AlSb; PBEsol+D3(BJ); Poisson's ratio (Hill) 0.283; empirical Vickers hardness estimate 4.446 GPa; aggregate compressional wave velocity V$_P$ 4.759 km s⁻¹; polycrystalline shear wave velocity 2.619 km s⁻¹; Debye temperature from elastic constants 283.6 K; vs lab value: Poisson's ratio 0.33 (zincblende), Knoop hardness 4 GPa, longitudinal speed of sound 4.85 km/s (298 K), transverse speed of sound 2.84 km/s, Debye temperature 292 K (referred to 0 K)
PbSe (Fm$\bar{3}$m), on the lattice of BaSe; GGA-PBEsol; Poisson's ratio (Hill) 0.117; aggregate compressional wave velocity V$_P$ 2.474 km s⁻¹; polycrystalline shear wave velocity 1.630 km s⁻¹; Debye temperature from elastic constants 162.2 K; vs lab value: unstrained PbSe (NaCl type, Fm-3m): longitudinal speed of sound 3220 m/s, transverse speed of sound 1760 m/s; unstrained PbSe (rock salt, Fm-3m): Poisson's ratio 0.29 (ultrasonic sound velocity), Debye temperature 153 K (ceramic, calorimetric, low-temperature heat capacity)
simple cubic Sb; r²SCAN; Poisson's ratio (Hill) 0.312; aggregate compressional wave velocity V$_P$ 3.813 km s⁻¹; polycrystalline shear wave velocity 1.992 km s⁻¹; Debye temperature from elastic constants 215.0 K; vs lab value: Sb (R-3m): longitudinal speed of sound 3.14 km/s (298 K), transverse speed of sound 1800 m/s (295 K); Sb (rhombohedral, R-3m): Debye temperature 200 K (298 K, calorimetric); Sb (α-As type, R-3m): Poisson's ratio 0.25
zinc blende MgSe; GGA-PBEsol; Poisson's ratio (Hill) 0.358; aggregate compressional wave velocity V$_P$ 4.550 km s⁻¹; polycrystalline shear wave velocity 2.139 km s⁻¹; Debye temperature from elastic constants 241.4 K
cubic SrTiO$_3$; LDA; Poisson's ratio (Hill) 0.243; aggregate compressional wave velocity V$_P$ 8.336 km s⁻¹; polycrystalline shear wave velocity 4.855 km s⁻¹; Debye temperature from elastic constants 709.9 K; vs lab value: Poisson's ratio 0.226 (perovskite, cubic, 298 K, Hill average of single-crystal constants, ultrasonic pulse), longitudinal speed of sound 8.03 km/s (perovskite, isotropic aggregate value), transverse speed of sound 4.78 km/s (perovskite structure, polycrystal), Debye temperature 490 K
CdCl2 (R-3m), on the lattice of CdBr2; PBE+D3(BJ) (remark: doubtful); Poisson's ratio (Hill) 0.208
cubic PbTiO$_3$; GGA-PBE; Poisson's ratio (Hill) 0.277; aggregate compressional wave velocity V$_P$ 6.051 km s⁻¹; polycrystalline shear wave velocity 3.360 km s⁻¹; Debye temperature from elastic constants 479.9 K; vs lab value: PbTiO3 (phase not stated): Poisson's ratio 0.2 (approximate, ceramic with PbTiO3 main phase); PbTiO3 (P4mm): Debye temperature 337 K (polycrystal, calorimetric, specific heat)
TiTaCu$_2$ (Pmmm); GGA-PBEsol; Poisson's ratio (Hill) 0.355; aggregate compressional wave velocity V$_P$ 4.752 km s⁻¹; polycrystalline shear wave velocity 2.251 km s⁻¹; Debye temperature from elastic constants 312.0 K
NaCl-type CsF; PBE+SOC; Poisson's ratio (Hill) 0.292; aggregate compressional wave velocity V$_P$ 3.007 km s⁻¹; polycrystalline shear wave velocity 1.629 km s⁻¹; Debye temperature from elastic constants 177.7 K; vs lab value: Poisson's ratio 0.323 (NaCl structure, polycrystal, 298 K, Voigt-Reuss-Hill average of single-crystal constants, from single-crystal elastic constants), Debye temperature 245 K (from measurements near half the Debye temperature)
Ag; r²SCAN; Poisson's ratio (Hill) 0.367; aggregate compressional wave velocity V$_P$ 3.750 km s⁻¹; polycrystalline shear wave velocity 1.716 km s⁻¹; Debye temperature from elastic constants 222.7 K; vs lab value: Poisson's ratio 0.364 (296 K, annealed, >99.9% purity), longitudinal speed of sound 3600 m/s (typical value), transverse speed of sound 1.656 km/s (298 K, quasi-isotropic), Debye temperature 215 K (fcc, 298 K)
CdZnGa4O8 (F-43m), on the lattice of CdZnIn4O8; GGA-PBEsol; Poisson's ratio (Hill) 0.310
Na$_2$CdGe (F$\bar{4}$3m); r2SCAN+SOC; Poisson's ratio (Hill) 0.267; aggregate compressional wave velocity V$_P$ 3.675 km s⁻¹; polycrystalline shear wave velocity 2.072 km s⁻¹; Debye temperature from elastic constants 248.8 K
ScMg$_3$ (Pm$\bar{3}$m), on the lattice of ScIn3; AM05; Poisson's ratio (Hill) 0.339
cubic perovskite SrNbO$_3$ (Pm$\bar{3}$m), on the lattice of BaNbO3; r²SCAN; Poisson's ratio (Hill) 0.281; aggregate compressional wave velocity V$_P$ 6.890 km s⁻¹; polycrystalline shear wave velocity 3.804 km s⁻¹; Debye temperature from elastic constants 526.4 K
zinc blende CdS; BLYP; Poisson's ratio (Hill) 0.331; aggregate compressional wave velocity V$_P$ 4.018 km s⁻¹; polycrystalline shear wave velocity 2.021 km s⁻¹; Debye temperature from elastic constants 223.1 K; vs lab value: CdS (P63mc): Poisson's ratio 0.364 (isotropic average of measured elastic constants), longitudinal speed of sound 4.47 km/s, Debye temperature 210 K (300 K); CdS (hexagonal, point group 6mm, P63mc): transverse speed of sound 1800 m/s (single crystal, shear mode)
β-Mg$_2$Si; vdW-DF-cx; Poisson's ratio (Hill) 0.188; aggregate compressional wave velocity V$_P$ 7.852 km s⁻¹; polycrystalline shear wave velocity 4.869 km s⁻¹; Debye temperature from elastic constants 572.6 K; vs lab value: Poisson's ratio 0.18, Debye temperature 570 K (from elastic constants, resonant ultrasound)
LaIn$_3$ (Pm$\bar{3}$m); r2SCAN+SOC; Poisson's ratio (Hill) 0.264; aggregate compressional wave velocity V$_P$ 3.598 km s⁻¹; polycrystalline shear wave velocity 2.037 km s⁻¹; Debye temperature from elastic constants 224.7 K; vs lab value: Debye temperature 168.5 K (calorimetric, from lattice specific heat above 20 K)
c-BP; GGA-PBE; Poisson's ratio (Hill) 0.126; empirical Vickers hardness estimate 24.41 GPa; aggregate compressional wave velocity V$_P$ 11.33 km s⁻¹; polycrystalline shear wave velocity 7.410 km s⁻¹; Debye temperature from elastic constants 1062 K; vs lab value: Poisson's ratio 0.19, Knoop hardness 3200 kgf/mm² (sphalerite), Debye temperature 975 K (adamantine, single crystal)
cubic perovskite PbSnO$_3$ (Pm$\bar{3}$m); GGA-PBE; Poisson's ratio (Hill) 0.266; aggregate compressional wave velocity V$_P$ 5.335 km s⁻¹; polycrystalline shear wave velocity 3.012 km s⁻¹; Debye temperature from elastic constants 413.6 K
InP; PW91; Poisson's ratio (Hill) 0.276; empirical Vickers hardness estimate 4.796 GPa; aggregate compressional wave velocity V$_P$ 4.725 km s⁻¹; polycrystalline shear wave velocity 2.627 km s⁻¹; Debye temperature from elastic constants 292.9 K; vs lab value: Poisson's ratio 0.36, microindentation hardness 540 kgf/mm², longitudinal speed of sound 5.13 km/s (zincblende, 300 K), transverse speed of sound 3.1 km/s, Debye temperature 425 K